DFT results

C5H6N2O5 (space group P-1), +2.4% biaxial strain in the (001) plane, other dimensions held by HSE06+D3(BJ) -> mean electron mass 5.50 m_e
C6H6O7 (space group P212121), at 0.5 GPa by DD-r2SCANH -> calculated band gap 8.96 eV
In3GaTeS3 (space group Pm), +0.5% biaxial strain in the (001) plane by MS-PBEl -> calculated band gap 1.34 eV
ScAgS2 (space group P3m1) by PET-OMat-S (machine-learned potential) -> elastic constant C44 14.65 GPa, Poisson's ratio (Hill average) 0.359, longitudinal speed of sound in a polycrystal 4.763 km/s, transverse speed of sound in a polycrystal 2.235 km/s, elastic Debye temperature 270.8 K
hexagonal SnTi3, +0.75% uniaxial strain along [0001] by PET-MAD-S 1.6 (machine-learned potential) -> energy relative to the unstrained cell 0.487 meV/atom, uniaxial stress, positive in tension 1.187 GPa
PtFe15 (space group Pm-3m), +1% uniaxial strain along [001], other dimensions held by PBEsol -> density of states within about 0.4 eV of the Fermi level 0.898 states/eV per atom, spin polarisation near the Fermi level 15.65 %, largest spin moment on one atom 2.387 μB, energy relative to the unstrained cell 0.733 meV/atom, uniaxial stress, positive in tension 2.649 GPa
B20 manganese monogermanide by r2SCAN -> net moment 1.26 μB/atom; vs experiment: saturation moment per atom = 1 μB (cubic B20 (FeSi type), ceramic, high-field magnetisation)
AlFe6Si (space group R-3m) by LDA (remark: doubtful: it includes the strain energy of another functional's geometry) -> energy of formation -0.26 eV/atom
Mo4W2NbTa2 (space group C2/m) by r2SCAN -> volume 16.4 Å³/atom
Cu5Pd4 (space group I4/mmm) by SG4 -> energy of formation -0.07 eV/atom
Ta2TiHfSi4 (space group Pmmm), on the lattice of HfTiV2Si4 by r2SCAN -> calculated band gap 0.00 eV
VNbN2 (space group Pmm2) by PET-OMat-S (machine-learned potential) -> volume 9.9 Å³/atom
Ni2CuAl3 (space group P3m1) by mBEEF -> energy of formation -0.26 eV/atom
InTi4NiSe8 (space group F-43m) by PET-OMat-S (machine-learned potential) -> energy of formation -0.93 eV/atom
AgTe2O5 (space group C2/c), +1.6% biaxial strain in the (001) plane by r2SCAN+D3(BJ) -> strain normal to the (001) plane -1.409 %
KSbF6 (space group Fm-3m) by SevenNet-0 (machine-learned potential) (remark: without LO-TO splitting) -> top optical phonon 617 cm-1
Cu5PtNi5W (space group Cm) by r2SCAN -> density of states within about 0.4 eV of the Fermi level 0.577 states/eV per atom
TaRuNiPt (space group Pmmm) by r2SCAN -> calculated band gap 0.00 eV
AlCuAgNi (space group Pmmm), +2% biaxial strain in the (001) plane by PBEsol -> density of states within about 0.2 eV of the Fermi level 0.430 states/eV per atom, mean Fermi velocity 5.830 10⁵ m/s, mean in-plane stress, positive in tension 3.599 GPa
Au2PSe (space group R-3m) by HISS -> calculated band gap 0.00 eV
Rb2CoF4 (space group I4/mmm), spins alternating (110) planes by r2SCAN -> net moment 0.00 μB/atom
Na4SrCS (space group P-6m2) by LDA -> calculated band gap 0.00 eV
Ag2SnS2Te (space group Imm2) by HSE06 -> calculated band gap 1.00 eV
Sn6C5Si5 (space group P3m1) by HSE06 -> density of states within about 0.4 eV of the Fermi level 0.132 states/eV per atom